Ga2TeSe in R3m, sheet, 2 layers
functional: PBE+D3(BJ)
calculated direct band gap: 0.924 eV
experimental value: GaTe0.5Se0.5 (alloy, monoclinic, C2/m): band gap 1.8 eV (nanostructure, photoluminescence)

zinc blende AlP
functional: DFT (r2SCAN)
calculated direct band gap: 3.775 eV
experimental value: smallest direct gap 3.62 eV (zincblende, 300 K, excitonic gap, photoluminescence)

InGaAlP3 in P3m1, (11-20) surface, 4.0 Å film
functional: HSE06@PBE
calculated direct band gap: 2.793 eV

Al5PAs3Sb in R3m, (11-20) surface, 4.0 Å film
functional: hybrid DFT (HSE06)
calculated direct band gap: 2.661 eV

YAlN2 in R3m
functional: hybrid DFT (HSE06)
calculated direct band gap: 3.434 eV

GaAlN2, (11-20)-oriented slab, about 8 Å thick
functional: DFT (r2SCAN)
calculated direct band gap: 2.600 eV

ThAgPO, (100)-oriented slab, about 8 Å thick (on the ordered crystal's own axes), with Zr for the outermost Th
functional: hybrid DFT (HSE06)
calculated direct band gap: 0.777 eV

La4Y2O9 in C2/m
functional: WC
calculated direct band gap: 3.962 eV

rhombohedral LiNbO3 in R3c
functional: DFT (LDA)
calculated direct band gap: 3.415 eV
experimental value: smallest direct gap 4.0 eV (single crystal, 298 K, direct transition)

γ-InSe in R3m, 2D sheet, 3 layers
functional: DFT (LDA)
calculated direct band gap: 0.679 eV
experimental value: bulk InSe (rhombohedral, R3m): smallest direct gap 1.35 eV

CsMgCl3, (11-20) film, about 7 Å thick (on the ordered crystal's own axes), with H for the outermost Cl
functional: PBEsol+D3(BJ)
calculated direct band gap: 4.188 eV

Bi2Te3 in R-3m
functional: HSE03
calculated direct band gap: 0.451 eV
experimental value: smallest direct gap 0.18 eV

SnGeSSe(110) slab in Pmc21, 14.6 Å film
functional: HSE06@PBE
calculated direct band gap: 1.584 eV

Ge2BiSbTe5(010) slab in Cm, 12.1 Å film
functional: DFT (r2SCAN)
calculated direct band gap: 0.579 eV

In2GaAlO6(11-20) slab in R-3, 7.9 Å film
functional: DFT (PBEsol)
calculated direct band gap: 1.383 eV

ScTaO4(100) slab in I-4m2, 5.9 Å film
functional: DFT (r2SCAN)
calculated direct band gap: 2.801 eV

GeSiO4(001) slab in P21/c, 9.4 Å film
functional: HSE06@PBE
calculated direct band gap: 4.442 eV

CdHgZnTe3(010) slab in Imm2, 6.9 Å film
functional: DFT (PBE)
calculated direct band gap: 1.141 eV

HgZnTe2(11-20) slab in P3m1, 9.0 Å film
functional: DFT (PBE)
calculated direct band gap: 1.197 eV

m-Li2ZrO3(010) slab, 13.6 Å film
functional: HSE06@PBE
calculated direct band gap: 4.908 eV
experimental value: bulk Li2ZrO3 (C2/c): smallest direct gap 5.5 eV (powder, UV-vis diffuse reflectance)

MgCdS2 in P3m1, (11-20) surface, 8.2 Å film
functional: DFT (r2SCAN)
calculated direct band gap: 2.933 eV

zinc-blende SiGe in F-43m
functional: DFT (PBE)
calculated direct band gap: 1.603 eV

In3P2Sb(11-20) slab in P3m1, 8.7 Å film
functional: DFT (PBE)
calculated direct band gap: 0.928 eV

KAgSb2S4(100) slab in C2, 13.6 Å film
functional: r2SCANh
calculated direct band gap: 2.307 eV